First-principles data

We ran PET-OMAD-S (machine-learned potential) on HfTaW₄ (space group #65) and found that its mean atomic volume is 17 Å³ per atom.
We ran DFT-PBEsol on fluorite-type platinum dialuminide (-1.2% strain applied along the [111] axis) and found that its mean atomic volume is 17 Å³ per atom. As measured, unstrained PtAl2 (Fm-3m) has a volume of 17.20 Å³/atom (diffraction).
When Hf₂NbV₅S₁₂ (space group #1) is calculated with DFT-PBEsol, the mean atomic volume is 19 Å³ per atom.
When Al₆BAs₇ (space group #160) is calculated with GFN1-xTB (tight binding), the mean atomic volume is 20 Å³ per atom.
We ran hybrid DFT (HSE06) on KAcPb₂Se₄ (space group #139) and found that its mean atomic volume is 31 Å³ per atom.
We ran DFT (r2SCAN) on Pb₂CdS₂Te (space group #8) and found that its mean atomic volume is 27 Å³ per atom.
We ran DFT (r2SCAN) on CaSnSSe (space group #25) and found that its mean atomic volume is 26 Å³ per atom.
When Ba₃GaO₅ (space group #140) is calculated with SCAN+rVV10, the mean atomic volume is 17 Å³ per atom.
When ZrTiBr₈ (space group #3) is calculated with MACE-MPA-0+D3(BJ) (machine-learned potential), the mean atomic volume is 31 Å³ per atom.
When Pd2Au2Sn (space group I4/mmm) is calculated with optB88-vdW, the mean atomic volume is 18 Å³ per atom.
We ran MACE-MPA-0 (machine-learned potential) on Cs2SrZnBr6 (space group Fm-3m) and found that its mean atomic volume is 37 Å³ per atom.
We ran rVV10 on In₄SeS₃ (space group #8) and found that its mean atomic volume is 28 Å³ per atom.
When CZTSe (space group #121) is calculated with vdW-DF-C09, the mean atomic volume is 24 Å³ per atom. Experimentally, it has a volume of 22.93 Å³/atom (diffraction).
When BiSbTe2S (space group P2/m) is calculated with r²SCAN+D3(BJ), the mean atomic volume is 31 Å³ per atom.
When Cd₄SSe₂Te (space group #160) is calculated with DFT (LDA), the mean atomic volume is 27 Å³ per atom.
When indium monosulfide (space group #58) (under biaxial strain of -0.5% in the (100) plane) is calculated with optB88-vdW, the mean atomic volume is 25 Å³ per atom. In experiments on unstrained InS (Pnnm), the volume is 23.29 Å³/atom (diffraction).
We ran vdW-DF3-opt1 on trigonal LN and found that its mean atomic volume is 10 Å³ per atom. Experimentally, it has a volume of 10.63 Å³/atom (293 K, diffraction).
We ran PET-OMAD-S (machine-learned potential) on Y2S2Se (space group Immm) and found that its mean atomic volume is 27 Å³ per atom.
We ran DFT-PBEsol on Ga3AlSb4 (space group Pm) and found that its mean atomic volume is 29 Å³ per atom.
We ran MS-PBEl on Zr₃Ti₆CN₂ (space group #12) and found that its mean atomic volume is 15 Å³ per atom.
When ZrSn₃O₈ (space group #71) is calculated with rigid-ion Morse (force field), the mean atomic volume is 12 Å³ per atom.
We ran DFT-PBEsol on nickel carbodiimide (space group #166) (under biaxial strain of -3% in the (0001) plane) and found that its mean atomic volume is 9 Å³ per atom. When unstrained NiCN2 (P63/mmc) is measured, the volume is 9.98 Å³/atom (293 K, diffraction).
We ran MACE-MPA-0 (machine-learned potential) on delafossite LaCuO₂ (space group #166) and found that its mean atomic volume is 18 Å³ per atom. As measured, it has a volume of 18.10 Å³/atom (diffraction).
When zinc-blende cadmium selenide (under biaxial strain of -2% in the (110) plane) is calculated with hybrid DFT (HSE06), the mean atomic volume is 28 Å³ per atom. Experimentally, unstrained CdSe (P63mc) has a volume of 28.05 Å³/atom (diffraction).
We ran TM on ScInS₂ (space group #166) and found that its mean atomic volume is 22 Å³ per atom.
When In₆Sb₃Te₂Se (space group #12) is calculated with DFT-PBEsol, the mean atomic volume is 27 Å³ per atom.
We ran DFT (r2SCAN) on Y₃PTe₂ (space group #164) and found that its mean atomic volume is 27 Å³ per atom.
We ran DFT (r2SCAN) on BaCaCu4Si4N2 (space group Cmmm) and found that its mean atomic volume is 16 Å³ per atom.
We ran DFT (r2SCAN) on Cs2K3NaH4F2 (space group C2) (+0.5% biaxial strain in the (001) plane) and found that its mean atomic volume is 24 Å³ per atom.
We ran DFT (r2SCAN) on manganese(II) telluride (space group #36) and found that its mean atomic volume is 32 Å³ per atom. Experimentally, MnTe (P63/mmc) has a volume of 25.20 Å³/atom (diffraction).
When In₅GaP₆ (space group #156) is calculated with DFT (r2SCAN), the mean atomic volume is 25 Å³ per atom.
When Al₅P₂As₃ (space group #119) (at p = 6 GPa) is calculated with WC, the mean atomic volume is 20 Å³ per atom.